[PBEsol] KFeSe2 (C2/c), -0.75% biaxial strain in the (001) plane: largest local spin magnetic moment μ_spin = 2.683 μ_B, energy difference ΔE with respect to the unstrained lattice = 0.450 meV atom⁻¹, mean in-plane stress (negative in compression) = -0.309 GPa [lab value: unstrained KFeSe2 (C2/c): ordered moment = 3 μB (for Fe, moment perpendicular to chain)]
[r2SCAN] NiWO4 (P2/c), +1% uniaxial strain along [100] (remark: not the ground state): largest local spin magnetic moment μ_spin = 1.648 μ_B, energy difference ΔE with respect to the unstrained lattice = 0.539 meV atom⁻¹, stress along the uniaxial loading direction (positive for tension) = 1.642 GPa [lab value: unstrained NiWO4 (P2/c): ordered moment = 2.25 μB (single crystal, for Ni, single-crystal neutron diffraction)]
[rev-vdW-DF2] manganese phosphorus triselenide (MnPSe3) (C2, no. 5): largest local spin magnetic moment μ_spin = 2.331 μ_B [lab value: MnPSe3 (R-3): ordered moment = 3.6 μB (for Mn, 1.5 K, neutron powder diffraction)]
[RPBE] lithium manganese(III) oxide (LiMnO2) (Fddd, no. 70), -2.25% biaxial strain in the (001) plane: largest local spin magnetic moment μ_spin = 3.358 μ_B [lab value: LiMnO2 (Pmmn): ordered moment = 3.69 μB (for Mn, at 11 K, by neutron diffraction, on a powder)]
[r2SCAN] Mn3NF12 (Im-3m): largest local spin magnetic moment μ_spin = 3.740 μ_B
[r2SCAN] Ni3FeGe2O8 (P21/c, no. 14): largest local spin magnetic moment μ_spin = 3.630 μ_B
[r2SCAN] VRbCsF7 (Pmmn, no. 59): largest local spin magnetic moment μ_spin = 0.000 μ_B
[PBE+U] MnMgTe2 (P-4m2, no. 115): largest local spin magnetic moment μ_spin = 4.594 μ_B
[PBE+U] Eu2FeSb2 (P63mc): largest local spin magnetic moment μ_spin = 6.740 μ_B
[r2SCAN] NbVO4 (I41md): largest local spin magnetic moment μ_spin = 1.724 μ_B
[PBE] Fe21Re2C6 (Fm-3m, no. 225): largest local spin magnetic moment μ_spin = 2.670 μ_B
[PW91] corundum-type vanadium sesquioxide: largest local spin magnetic moment μ_spin = 0.957 μ_B [lab value: ordered moment = 1.2 μB (for V)]